Compound; Space group; Case; Functional; Remark; Result; experiment
Sn2GeSe6; No. 162; -; PBE+D3(BJ); -; "Hill shear modulus 19.66 GPa; E_VRH 49.73 GPa; elastic stiffness c11 109.5 GPa; elastic stiffness c12 30.49 GPa; elastic stiffness c13 16.36 GPa"; -
orthorhombic palladium monosilicide(100); -; 5.6 Å film; GGA-PBEsol; -; WF 5.03 eV; -
strontium sulfite(010); No. 11; 7.9 Å film; HSE06@PBE; -; electron affinity χ 1.40 eV; -
In2Ga4Se3Te2S; -; 2D slab; PET-OMat-S (machine-learned potential); -; average in-plane Young's modulus of the sheet 53.96 N/m; -
In2PAs; P-4m2; neutral In vacancy, 32-atom cell; GGA-PBEsol; doubtful: the moment doesn't fit the electron count, so bands are partly filled on this k-mesh; "net spin magnetic moment per cell 0.892 μB; max. atomic spin moment m_s 0.077 μB"; -
GeSiC(11-20); No. 156; 10.0 Å film; GGA-PBE; -; calculated direct band gap 0.215 eV; -
orthorhombic calcium hydride(010); -; 3.6 Å film; HSE06@PBE; -; calculated direct band gap 5.040 eV; -
CSi3(11-20); No. 156; 3.4 Å film; GGA-PBE; -; electron affinity χ 4.44 eV; -
alpha-cadmium sulphate(100); -; 9.8 Å film; r2SCANh+D4; -; electron affinity χ 4.01 eV; -
VSeTe; P-3m1; sheet, 3 layers; PBE+D3(BJ); -; net magnetic moment μ 0.31 μ_B/atom; -
niobium monocarbide; -; (0001)-oriented film, about 9 Å thick; GGA-PBE; -; average DOS within approximately ±0.2 eV of the Fermi level 0.413 states/eV per atom; -
ordered WGe0.5Si1.5(010); No. 38; 6.9 Å film; PET-OMat-S (machine-learned potential); -; E_surf 1.89 J/m²; -
Ag6InSn; No. 25; point defect Hg_{In}, 1 in 4; PET-OMAD-S (machine-learned potential); -; ΔE_sub -0.12 eV; -
ZnCr2O2Se2; No. 8; point defect P_{Se} (site 2 of 3), 1 in 8; r²SCAN; -; "net spin magnetic moment per cell 23 μB; max. atomic spin moment m_s 2.546 μB"; -
tetragonal silver thiogallate(110); -; 4.0 Å film; GGA-PBEsol; -; ionization potential 6.29 eV; -
Sn2GeSi11C2; No. 8; -; MACE-MPA-0 (machine-learned potential); -; "Hill shear modulus 29.59 GPa; E_VRH 77.14 GPa; frequency of the highest optical mode at Γ in the computed cell 557.2 1/cm; mixing energy relative to Ge3Si11C2 and Sn3Si11C2 in the Cm structure 18.52 meV per atom"; -
HfTa2Nb2C5; Imm2; (010) surface, 9.0 Å film; PET-OMAD-S (machine-learned potential); -; E_surf 1.62 J/m²; -
TaP; P-6m2; (11-20) surface, 9.9 Å film; LDA; -; average DOS within approximately ±0.2 eV of the Fermi level 0.494 states/eV per atom; -
AuAg9In2; No. 123; point defect Pb_{In}, 1 in 4; MACE-MPA-0 (machine-learned potential); -; ΔE_sub 0.55 eV; -
BiSbSe2Te; R3m; -; LDA; -; "calculated maximum gap around the Fermi energy 0.396 eV; calculated HOMO-LUMO gap 0.396 eV"; BiSbSe2Te (alloy, R-3m): band gap = 0.16 eV (300 K, onset of infrared transmittance)
Be2CdZnTe3Se(010); No. 8; 6.2 Å film; LDA; -; electron affinity χ 3.87 eV; -
zinc-blende boron phosphide(110); No. 216; 9.6 Å film; r²SCAN; -; electron affinity χ 5.03 eV; -
Hf3S4; No. 12; -; GGA-PBEsol; -; average DOS within approximately ±0.2 eV of the Fermi level 0.362 states/eV per atom; -
ordered Ga0.5Al0.5As(11-20); No. 160; 8.0 Å film; r²SCAN; -; "mean nearest-neighbour (NN) spacing 2.432 Å; film thickness measured between the outermost atomic centers 6.510 Å; closest atom–atom distance 2.419 Å"; -
α-lithium antimonide; -; -; GGA-PBE; -; average volume per atom 19.7 Å³/atom; volume = 19.88 Å³/atom (diffraction)
WSSe; No. 164; -; PET-OMAD-S+D3(BJ) (machine-learned potential); -; average volume per atom 17.7 Å³/atom; -
MnCoNi2(110); No. 216; 7.9 Å film; GGA-PBEsol; -; "mean nearest-neighbour (NN) spacing 2.372 Å; film thickness measured between the outermost atomic centers 6.597 Å; closest atom–atom distance 2.339 Å"; -
Pt2CuAl6; P-3m1; neutral Cu interstitial, 36-atom cell, from the pure elements; r²SCAN; -; E_form -0.32 eV; -
ordered In0.2Ga0.8As(11-20); No. 160; 4.1 Å film; MACE-MPA-0 (machine-learned potential); -; E_surf 0.47 J/m²; -
LaRh2B2C; No. 139; -; SCAN; -; average DOS within approximately ±0.4 eV of the Fermi level 0.344 states/eV per atom; -
LiPt(11-20); No. 187; 8.3 Å film; LDA; -; WF 3.80 eV; -
Pt2NiPd2; No. 8; -; GGA-PBEsol; -; "average distance between Ni and its 12 nearest neighbours 2.698 Å; average distance between Pd and its 12 nearest neighbours 2.709 Å"; -